First-principles data

- TiMoCN (P2/m): HSE06 hybrid DFT density of states within about 0.2 eV of the Fermi level 0.322 states/eV per atom
- HfTi2C3 (P3m1): MS0 formation energy -0.21 eV per atom
- ordered Sn0.25Si0.25Ge0.5 (P3m1), +3% strain applied along the [1-100] axis: DFT (PBEsol) volume 25.2 Å³ per atom
- fergusonite NbLuO4 (C2/c), +1% (001) biaxial strain: HSE06 hybrid DFT longest distance from O to its first shell of neighbours 1.900 Å, strain normal to the (001) plane -0.929 %
- NiNb2Si2 (Immm): HSE06 hybrid DFT lowest optical phonon at the zone centre (negative if imaginary) 116.2 cm⁻¹
- CsIO3 (R3m): HSE06 hybrid DFT (remark: doubtful: two programs disagree under PBEsol) calculated band gap 4.56 eV [measured: band gap 4.2 eV (powder)]
- AuAgY2Sr2Se6 (Amm2): r2SCAN meta-GGA hole mass (harmonic mean over directions) 0.457 m_e, highest zone-centre vibration of the computed cell 191.0 cm⁻¹, energy of mixing from SrYAgSe3 and SrYAuSe3 in the Cmcm structure -0.552 meV/atom
- InAgZr2 (P4/mmm): DFT (PBEsol) formation energy -0.24 eV per atom
- Ga4V2Sc (I4/mmm): DFT (PBEsol) resistivity at 300 K 27.7 μΩ cm
- CuCaN (P4_2/mmc): sX-LDA calculated band gap 1.68 eV
- InCsF2Cl2 (P4/mmm): RS-DDH calculated band gap 6.72 eV
- Zr3SrBa2O9 (P6_3/mmc): r2SCAN meta-GGA volume 15.2 Å³ per atom
- CaB2SiO6 (R-3), +1% (11-20) biaxial strain: r2SCAN meta-GGA energy relative to the unstrained cell 1.786 meV/atom, mean in-plane stress, positive in tension 2.989 GPa
- Pb2CaBr2Cl4 (Cm): r2SCAN+rVV10 mean distance from Br to its nearest neighbour 2.911 Å, mean distance from Cl to its nearest neighbour 2.774 Å
- GaPdSrBa (R3m): r2SCAN+rVV10 density of states within about 0.2 eV of the Fermi level 1.011 states/eV per atom, mean Fermi velocity 3.138 10⁵ m/s
- Al2Ti6As (P-62m): r2SCAN meta-GGA resistivity at 300 K 36.6 μΩ cm
- Au3Ti (Pm-3m): EAM (force field) bulk modulus 142 GPa
- SnInAg (P4_2/mmc): optB86b-vdW formation energy 0.00 eV per atom
- NaLiBaSnO4 (I-4): r2SCAN+D3(BJ) formation energy -2.20 eV per atom
- Na4H2O2BrCl (Pm), -3% strain applied along the [010] axis: CAM-B3LYP (remark: without LO-TO splitting) highest zone-center phonon frequency 3821 cm⁻¹
- ordered Hf0.25Ti0.75 (P4/mmm): r2SCAN meta-GGA formation energy 0.10 eV per atom
- KRbO (P4_2/mmc): DFT (PBEsol) calculated smallest direct gap 1.598 eV
- hcp Co (P6_3/mmc): PET-OMat-S (machine-learned potential) lowest optical phonon at the zone centre (negative if imaginary) 154.1 cm⁻¹
- HfO2 (Pa-3): MACE-MPA-0 (machine-learned potential) volume 11.5 Å³ per atom [measured: HfO2 (P21/c): volume 11.53 Å³/atom (diffraction)]